| Formula | Symmetry | System | expt. | Theory | Result |
|---|---|---|---|---|---|
| SnSi3CGe3 | No. 8 | bismuth incorporated on the tin sublattice (Bi(Sn)), 1/4 substitution | - | GGA-PBE | lattice constant a 7.830 Å; lattice constant b 7.720 Å; lattice constant c 6.550 Å; mean distance from the doped site to its nearest neighbour 2.473 Å; change in volume per atom 1.054 % |
| KLiTe | No. 129 | (001) biaxial strain, ε∥ = -1% | unstrained KLiTe (P4/nmm): a = 4.839, c = 7.717 Å (diffraction) | GGA-PBE | lattice constant a 4.795 Å; lattice constant c 7.856 Å |